Experiment gives PrCrO4 (I41/amd) a volume of 14.45 Å³/atom (diffraction). PrCrO4 (space group I41/amd) was studied in r2SCAN+U, where its volume equals 14.6 Å³ per atom.